Calculated properties

K2MnCl4Br2 [I4/mmm], (1 0 1) face, 5.7 Å thin film by PET-OMat-S (machine-learned potential) => surface energy σ 0.04 J/m²
TeO2 [C2/c], V substituting for Te, 1 in 8 by rVV10 (remark: doubtful) => theoretical widest DOS gap near the Fermi level EF 1.407 eV [lab value: undoped TeO2 (P41212): band gap 3.58 eV (powder, 295 K, diffuse reflectance)]
Ga3AlP3Sb [R3m], (11-20) face, 9.9 Å thin film by hybrid DFT (HSE06) => surface energy σ 0.65 J/m²
Ta9Zn2Pd25 [Cm], small pair separation by r2SCAN+SOC => density of states within about 0.4 eV of the Fermi energy 0.421 states/eV per atom
MoCrPt14 [P4/mmm], neutral Vac_Pt center (site 4 of 5), vs. pure elements, 32 atoms/cell by PET-OMat-S (machine-learned potential) => formation energy E_f 1.16 eV
Mg15Y [P-6m2] by r2SCAN+SOC => density of states within about 0.4 eV of the Fermi energy 0.443 states/eV per atom
Ag2AlInSe4 [C2] by hybrid DFT (HSE06) => average volume per atom 26.5 A^3/atom
V5Ga2Si [Fmmm], neutral Si vacancy, 32-atom cell, from the pure elements by hybrid DFT (HSE06) (remark: doubtful: it includes the strain energy of another functional's geometry) => formation energy E_f 4.79 eV
GaAlSeS [P-3m1], sheet, 2 layers by rVV10 => theoretical smallest valence-to-conduction band gap at the same k-point 1.923 eV
perovskite YVO3 [Pnma], (0 0 1) face, 5.2 Å thin film by DFT (r2SCAN) => EA 3.18 eV
BaCu [R-3m] by SG4 => density of states within about 0.2 eV of the Fermi energy 0.674 states/eV per atom, Fermi-surface average of vF 3.580 10⁵ m/s
Cd3Hg2S2Te3 [Cm], (010) surface, 6.6 Å film by hybrid DFT (HSE06) => ionization potential (IP) 5.87 eV